Calculated properties

## Zn3CdS2Te2 (Cm), substitutional Ga impurity at the Zn site (site 6 of 6), 1 in 12
DFT (PBEsol) results
substitutional energy: 0.85 eV

## U3O8 (Cmcm)
DFT (PBEsol) results
unit-cell parameter a: 6.977 angstrom
b-axis lattice constant: 11.46 angstrom
unit cell dimension c: 8.258 angstrom
experimental value: a = 7.069, b = 11.445, c = 8.303 Å (diffraction, on the paper's own axes)

## NdY3S6 (P21/m), (010) surface, 5.9 Å film
DFT (PBEsol) results
surface energy γ: 0.90 J m⁻²

## Zn2CdSe2Te (P3m1), neutral Zn vacancy (next to 1 Se and 3 Te), 24-atom cell
DFT (r2SCAN) results
avg. 1NN radial relaxation around the defect (+ outward, − inward): -0.107 angstrom
maximum host-atom displacement Δr_max: 0.134 angstrom